1T-PtSe2 (P-3m1), +1.5% biaxial strain in the (0001) plane, other dimensions held
functional: DFT-LDA
calculated band gap: 0.00 eV
observed: PtSe2 (1T, P-3m1): band gap 0.62 eV (film, bilayer, scanning tunneling spectroscopy)

tetragonal TiSnSr2O6 (I4/m)
functional: HSEsol
calculated band gap: 4.70 eV

zinc blende CdSe (F-43m), ε_[001] = +3%, uniaxial
functional: revPBE+D3(BJ)
calculated band gap: 0.64 eV
observed: unstrained CdSe (sphalerite, F-43m): band gap 1.7 eV (300 K, direct)

paraelectric SbSI (Pnma)
functional: HSE06@PBE
calculated band gap: 2.30 eV
observed: band gap 1.89 eV (paraelectric orthorhombic Pnma, single crystal, 300 K, optical absorption spectroscopy)

hexagonal Ga2InN3 (P63mc), ε_[11-20] = +1%, uniaxial
functional: GGA-PBEsol
calculated band gap: 0.54 eV

MoPt2-type VPt2 (Immm), +1.2% biaxial strain in the (100) plane
functional: GGA-PBE
calculated band gap: 0.00 eV

PtTe2, 2D sheet
functional: MS2
calculated band gap: 0.72 eV

BiAsN2F2 (C2/c), +4.5% shear strain between [001] and [010]
functional: PBE+D3(BJ)
calculated band gap: 2.14 eV